Computed values

Ti3Ta3Ru4Cu2 (P-3m1), +2.4% biaxial strain in the (0001) plane / DFT (r2SCAN) / strain normal to the (0001) plane -2.054 %
Al2Ga3InN6 (P3m1, trigonal) / DFT (PBE) / volume 12.1 Å³ per atom
IrRe3 (I4/mmm, tetragonal) / DFT (PBEsol) / volume 14.4 Å³ per atom
VNbSe5 (Cm, monoclinic) / WC / density of states within about 0.2 eV of the Fermi level 0.433 states/eV per atom / spin polarisation near the Fermi level 39.33 % / largest spin moment on one atom 1.008 μB
TiZrSi2O8 (P321, trigonal), P321 ordering, 0% unlike pairs / DFT (PBE) / volume 19.9 Å³ per atom
TiAsCl (P3m1, trigonal) / DFT (LDA) (remark: doubtful) / mean electron effective mass 4.00 electron masses
ZrTiPb2O6 (Amm2, orthorhombic) / DFT (PBEsol) / lowest optical phonon at the zone centre (negative if imaginary) -56.74 cm⁻¹ / mean electronic relative permittivity 6.678 / long-wavelength refractive index (mean over directions) 2.584 [experiment: PbZr0.5Ti0.5O3 (alloy, P4mm): refractive index 2.54 (film, ellipsometry at 633 nm); PbZr0.5Ti0.5O3 (perovskite, P4mm): electronic permittivity 5.64 (film, spectroscopic ellipsometry)]
HfZn2GeO6 (R3, rhombohedral) / HSE06@PBE / theoretical smallest direct gap 4.647 eV
TaLaBa2O6 (R-3, rhombohedral), under 8 GPa pressure / PET-OMAD-S (machine-learned potential) / volume 15.2 Å³ per atom
La2FeZrS6 (Fm-3m), on the lattice of La2FeTiS6 / RPBE (remark: doubtful: so small a gap may close between the k-points) / theoretical band gap 0.09 eV
BiNaO2 (C2/c, monoclinic), uniaxial [001] strain of -0.75% / DFT (PBE) / lattice constant a 7.347 Å / lattice constant b 7.330 Å / lattice constant c 5.937 Å / density 6.836 g/cm³ / mean distance to the nearest neighbour 2.215 Å / shortest distance from Bi to its first shell of neighbours 2.138 Å [experiment: BiNaO2 (C2/c): a = 7.392, b = 7.255, c = 5.882 Å (diffraction, on the paper's own axes)]
orthorhombic potassium tetrathioantimonate, ε_biax = +2% in the (001) plane / DFT (PBE) / theoretical band gap 2.18 eV